When B3NPAs (#8) is calculated with GGA-PBEsol, the bulk modulus B is 175 GPa. We ran r²SCAN+SOC on the (11-20) surface of ZnInAsSe (R3m) (12.5 Å film) and found that its electron affinity is 4.08 eV. When TaSnSe2 (#194) is calculated with r²SCAN+SOC (remark: doubtful: it includes the strain energy of another functional's geometry), the E_f is -0.68 eV/atom. When a neutral vacant Mg site in MgIn2VO6 (#146) (40-atom cell) is calculated with HSE, the net magnetic moment of the simulation cell (spin only) is 2 μ_B and the largest local magnetic moment (spin contribution) is 0.728 μ_B. We ran HSE on the (100) LaSc2Al2 surface (#127) (17.0 Å film) and found that its calculated E_g is 0.00 eV. When a (111)-cut slab of YbSn3 (about 11 Å thick) is calculated with GGA-PBEsol, the work function Φ is 3.87 eV. When a Ti-for-Zr substitution (next to 3 C and 3 N) in Hf5Zr2C3N4 (#8) (1 in 6) is calculated with PET-MAD-S 1.6 (machine-learned potential), the substitution energy is 0.24 eV. When the (100) NbWMo surface (#12) (7.8 Å film) is calculated with r²SCAN, the work function Φ is 3.97 eV. When a neutral Sc-on-Te antisite (next to 3 Cu and 2 Sc) in CsSc3Cu2Te6 (#12) (36-atom cell, from the pure elements) is calculated with GGA-PBEsol (remark: doubtful), the E_form is 2.93 eV. When a neutral Ge-on-Sn antisite (site 1 of 6) in Sn3Ge3Si (P1) (42-atom cell, from the pure elements) is calculated with HSE (remark: doubtful: it includes the strain energy of another functional's geometry), the E_form is -0.05 eV. When the (11-20) InSnSb surface (#156) (10.7 Å film) is calculated with HSE, the near-Fermi-level density of states (DOS, window half-width ≈ 0.2 eV) is 0.351 states/eV per atom. We ran r²SCAN on the (110) Sc4AgZn5 surface (#123) (9.3 Å film) and found that its E_surf is 1.28 J/m2. When Ag4MoWO8 (F-43m) is calculated with GGA-PBEsol, the E_f is -1.18 eV/atom. When a neutral Se-on-Pb antisite (site 4 of 4) in Pb7S4Se3 (#12) (42-atom cell) is calculated with r²SCAN+rVV10, the calculated max. energy gap near E_F is 0.600 eV and the calculated HOMO-LUMO gap is 0.600 eV. When Mg2CdTe3 (Cc) is calculated with r²SCAN, the V/N is 34.3 A^3/atom. We ran GGA-PBEsol on a neutral Hf vacancy (16-fold site) in Hf3Cr2Mn7 (C2/m) (36-atom cell) and found that its near-Fermi-level density of states (DOS, window half-width ≈ 0.4 eV) is 1.304 states/eV per atom, its largest local magnetic moment (spin contribution) is 0.000 μ_B and its spin polarization ratio near the Fermi energy is 0.45 %. When Al3GaN3P (#6) is calculated with GGA-PBEsol, the V/N is 12.7 A^3/atom. We ran r²SCAN+rVV10 on the (110) RuFeIrSi surface (#216) (6.2 Å film) and found that its total magnetic moment per atom is 1.04 μB/atom. We ran r²SCAN on the (110) AgBO2 surface (#122) (4.9 Å film) and found that its E_surf is 0.33 J/m2. We ran TASK on Hf2SSe3 (#11) and found that its hole eff. mass (directional harmonic avg.) is 0.330 m_0. When the (11-20) NaSe surface (#194) (9.3 Å film) is calculated with HISS, the electron affinity is 2.92 eV. We ran GGA-PBEsol on FrHPo (Amm2) and found that its E_f is -0.46 eV/atom. We ran r²SCAN+SOC on the (110) Ti5Se4 surface (#87) (6.8 Å film) (remark: doubtful: it includes the strain energy of another functional's geometry) and found that its E_surf is 0.55 J/m2. When the (100) SrAgCu surface (#119) (8.5 Å film) is calculated with HSE, the calculated E_g is 0.00 eV. We ran r²SCAN on Pd6NiAg2Sn3 (#12) (remark: doubtful: the average over energy may be far from the value at the Fermi level itself, and can even change the other way) and found that its near-Fermi-level density of states (DOS, window half-width ≈ 0.4 eV) is 0.411 states/eV per atom. We ran r²SCAN on the (100) BaSr2Zn4 surface (#71) (8.8 Å film) and found that its near-Fermi-level density of states (DOS, window half-width ≈ 0.2 eV) is 0.816 states/eV per atom. We ran HSE on the (001) surface of SrZnF4 (I41/a) (5.8 Å film) and found that its ionization potential (IP) is 9.55 eV. We ran mBEEF on a (110)-cut slab of La3AuZn2 (about 8 Å thick) and found that its near-Fermi-level density of states (DOS, window half-width ≈ 0.2 eV) is 1.003 states/eV per atom. We ran r²SCAN+D3(BJ) on Se substituting for S (site 4 of 4) in PbZnS2 (P3m1) (1 in 16) and found that its substitution energy is 0.05 eV. We ran r²SCAN on an Au-for-Pt substitution (next to 12 Pt) in Ru2Pt3 (#166) (1 in 21) and found that its substitution energy is 0.34 eV. When LaZn4 (#63) is calculated with GGA-PBEsol, the V/N is 18.8 A^3/atom. In experiments on it, the volume is 20.01 Å³/atom (296 K, diffraction). When the (100) Zr2Zn3 surface (#43) (9.3 Å film) is calculated with r²SCAN, the work function Φ is 3.76 eV.